DFT results

Calculations on γ-CuBr [F-43m, cubic] (on the r2SCAN structure) with HSE06 (remark: on the structure from r²SCAN) yield an electronic dielectric constant of 4.26. When it is measured, the electronic permittivity is 4.08 (square of refractive index).
Calculations on cubic Nb1 Rh3 [Pm-3m, cubic] with r²SCAN+rVV10 yield an effective isotropic shear modulus μ of 164 GPa, a Young's modulus (isotropic average) of 413 GPa, an aggregate Poisson's ratio of 0.257, an elastic modulus C11 of 445 GPa, an elastic modulus C12 of 202 GPa and an elastic modulus C13 of 202 GPa.
With r2SCAN, we obtain for rhombohedral Ca3 Li1 O6 Os1 [R-3c, rhombohedral] an a-axis length of 9.254 angstrom and a lattice constant c of 10.748 angstrom. When it is measured, a = 9.274, c = 10.78 Å (290 K, diffraction).
Calculations on haydeeite (Cu3Mg(OH)6Cl2) with r²SCAN+rVV10 yield an average volume per atom of 10.6 Å³ per atom. In experiments on it, the volume is 10.88 Å³/atom (293 K, diffraction).
Calculations on B2 NiAl [Pm-3m] with MS2 yield an average volume per atom of 11.7 Å³ per atom. When it is measured, the volume is 11.96 Å³/atom (diffraction).
Calculations on Ni3Sn4 [C2/m] with optB86b-vdW yield an elastic modulus C33 of 171 GPa, an elastic modulus C44 of 63.4 GPa and an elastic modulus C66 of 48.3 GPa.
With optB86b-vdW, we obtain for Ni2TiIn [Fm-3m] an average volume per atom of 14.0 Å³ per atom.
With revPBE, we obtain for half-Heusler LiCdP [F-43m] an a-axis length of 6.182 angstrom. Experimentally, it has a = 6.089 Å (powder X-ray diffraction).
With PBE, we obtain for Ca2N [R-3m] an elastic modulus C33 of 53.5 GPa, an elastic modulus C44 of 3.3 GPa and an elastic modulus C66 of 36.3 GPa.
Calculations on cubic Cd1 S4 Sc2 [Fd-3m, cubic] with RPBE yield a calculated bandgap of 1.08 eV. In the lab, it shows an optical gap of 2.3 eV (spinel, optical absorption).
With vdW-DF-cx, we obtain for filled skutterudite CeRu4P12 an a-axis length of 8.037 angstrom. In the lab, CeRu4P12 (Im-3) shows a = 8.038 Å (filled skutterudite).
Calculations on monoclinic F6 Gd1 K3 [P2_1/c, monoclinic] with PBE yield a top Γ-point phonon frequency ν_max with the long-range dipole-dipole (LO-TO) correction of 437 1/cm.
Calculations on NbAu2 [P6/mmm] with r²SCANh yield an average volume per atom of 17.1 Å³ per atom. Experiment gives it a volume of 16.69 Å³/atom (diffraction).
Calculations on orthorhombic α-CuSCN with HSE06+D3 yield a formation enthalpy of 0.19 eV per atom.
Calculations on perovskite KMgF3 with revPBE+D3 (remark: of the electrons alone, at long wavelengths) yield a refraction index of 1.43 and a birefringence magnitude of 0.000. When it is measured, the refractive index is 1.404 (powder, at 589 nm, grain immersion).
Calculations on A15 V3Ge [Pm-3n] with LAK yield a μ_spin(V) of 1.29 μB.
Calculations on Ba2GdNbO6 double perovskite [I4/m, tetragonal] with r²SCAN+D4 yield an average volume per atom of 15.3 Å³ per atom. In the lab, it shows a volume of 15.33 Å³/atom (diffraction).
With r2SCAN, we obtain for 2H-MoSe2 (on the r2SCAN+D4 structure) an electronic dielectric constant of 12.9. Experimentally, it has an electronic permittivity of 17.1 (2H, in the basal plane, infrared reflectivity).
With r²SCAN0, we obtain for α-quartz-type GaAsO4 [P3121] an a-axis length of 5.007 angstrom and a lattice constant c of 11.376 angstrom. Experimentally, GaAsO4 (P3121) has a = 5 Å (low quartz type).
Calculations on monoclinic GeP (on the r2SCAN+rVV10 structure) with HISS yield a calculated minimum direct band gap of 1.62 eV. As measured, it has a band gap of 0.9 eV.
With OFR2, we obtain for beta-SiC an elastic modulus C33 of 389 GPa, an elastic modulus C44 of 243 GPa and an elastic modulus C66 of 243 GPa. Measurements on it find a C44 of 236 GPa.
With vdW-DF-cx, we obtain for half-Heusler HfCoSb a formation enthalpy of -0.72 eV per atom.
With rVV10, we obtain for D88 Zr5Si3 an average volume per atom of 19.5 Å³ per atom. In experiments on Zr5Si3 (P63/mcm), the volume is 18.71 Å³/atom (diffraction).
Calculations on orthorhombic Cu1 La3 O2 S3 [Pnma, orthorhombic] with BLYP yield an average volume per atom of 20.6 Å³ per atom. Experimentally, it has a volume of 19.20 Å³/atom (diffraction).
Calculations on orthorhombic Cs3 Cu2 I5 [Pnma, orthorhombic] with PBE+D3 yield an average volume per atom of 41.7 Å³ per atom. Measurements on it find a volume of 42.57 Å³/atom (diffraction).
Calculations on HfMo2 [Fd-3m] with OFR2 yield an a-axis length of 7.507 angstrom. In the lab, it shows a = 7.562 Å (MgCu2 type).
With AM05, we obtain for A15 Cr3Ga [Pm-3n] an a-axis length of 4.531 angstrom. Experiment gives it a = 4.645 Å (Cr3Si type).
Calculations on tetragonal In1 P1 S4 [I-4, tetragonal] with MS2 yield a formation enthalpy of -0.42 eV per atom.
With PBEsol, we obtain for orthorhombic Li2 O3 Si1 [Cmc2_1, orthorhombic] a formation enthalpy of -2.59 eV per atom. When it is measured, the formation enthalpy is -1648.1 kJ/mol (298 K).
With PBEsol, we obtain for A15 Ti3Ir [Pm-3n, cubic] a magnetic moment of 0.00 μ_B/atom.
Calculations on D022 VAl3 [I4/mmm] with optB88-vdW yield an a-axis length of 3.762 angstrom and a lattice constant c of 8.311 angstrom. Measurements on it find a = 3.78, c = 8.33 Å (D0_22).
Calculations on monoclinic Se3 Zr1 [P2_1/m, monoclinic] (on the r2SCAN+rVV10 structure) with PBE0 yield a calculated minimum direct band gap of 2.02 eV.